DFT results

Task: estimate the DFT-LDA result for BN (#42) (under biaxial strain of -1.5% in the (010) plane) (remark: without LO-TO splitting).
Answer: highest phonon wavenumber at q = 0 (without LO–TO splitting) 1481 cm⁻¹
Measurements on unstrained BN (hexagonal, AA' stacking, P63/mmc) find a highest zone-centre phonon of 1366 cm⁻¹ (Raman spectroscopy).

Q: What does GW (G0W0 from PBE) give for rock-salt BaS?
A: The calculated direct gap E_g,dir is 3.713 eV.
When it is measured, the smallest direct gap is 3.94 eV (NaCl type, single crystal, 2 K, direct gap at X point).

Q: What does DFT (PBEsol) give for RhCo (#187)?
A: The unit-cell edge length a is 2.619 Å, the lattice parameter c is 4.136 Å, the mass per unit volume is 10.94 g/cm3 and the average distance from each atom to its closest neighbor is 2.562 Å.

Task: estimate the LDA+SOC result for Ge2SbGaTe5 (#156).
Answer: N(E) within ~0.2 eV of E_F 0.332 states/eV per atom

Task: estimate the optB88-vdW result for Mo3ReS8 (Pmm2) (-1.5% uniaxial strain along [100]).
Answer: N(E) within ~0.4 eV of E_F 0.228 states/eV per atom

Q: What does SevenNet-0 (machine-learned potential) give for PbZnSe2 (P3m1) (remark: doubtful: it includes the strain energy of another functional's geometry)?
A: The E_f is -0.5 eV atom⁻¹.

Q: What does PET-OMat-S (machine-learned potential) give for Ti2Sn (#194) (under biaxial strain of +1% in the (0001) plane, other dimensions fixed)?
A: The energy relative to the unstrained structure is 3.375 meV/atom and the mean in-plane stress (negative in compression) is 2.834 GPa.

Q: What does r2SCAN meta-GGA give for ZrSi2O6 (C222) (+1.2% biaxial strain in the (001) plane)?
A: The volume is 17 Å³/atom.

Task: estimate the r2SCAN+D3(BJ)-ATM result for fluorite-type SrCl2 (under biaxial strain of +2% in the (001) plane, other dimensions fixed).
Answer: static k value 8
Experimentally, unstrained SrCl2 (Fm-3m) has a static permittivity of 9.19 (298 K).

Task: estimate the DFT (PBE) result for Mo4CoNi (R-3m).
Answer: N(E) within ~0.2 eV of E_F 1.273 states/eV per atom and spin polarization P close to the Fermi level 0.47 %

Task: estimate the PBE+D3(BJ) result for MoSeTe (#186).
Answer: E_f -0.5 eV atom⁻¹

Q: What does vdW-DF-cx give for CaCoO2 (#123)?
A: The volume is 11 Å³/atom.

Task: estimate the DFT (PBEsol) result for In4Ga2PAs5 (#5) (under biaxial strain of +1.5% in the (001) plane, other dimensions fixed).
Answer: average distance from each atom to its closest neighbor 2.547 Å, shortest As–X distance (X in the first shell) 2.509 Å and longest As bond length in the first coordination shell 2.648 Å

Q: What does DFT (PBE) give for PbGe2Te3 (P-3m1)?
A: The volume is 30 Å³/atom.

Task: estimate the DFT (PBE) result for HfSi5N8 (Pm).
Answer: mass per unit volume 4.397 g/cm3, average distance from each atom to its closest neighbor 1.760 Å, unit-cell edge length a 7.825 Å, b 3.004 Å, lattice parameter c 7.864 Å and conventional unit-cell parameter β 118.3 °

Task: estimate the PET-MAD-S 1.6 (machine-learned potential) result for LaY5Al2O12 (#8).
Answer: volume 13 Å³/atom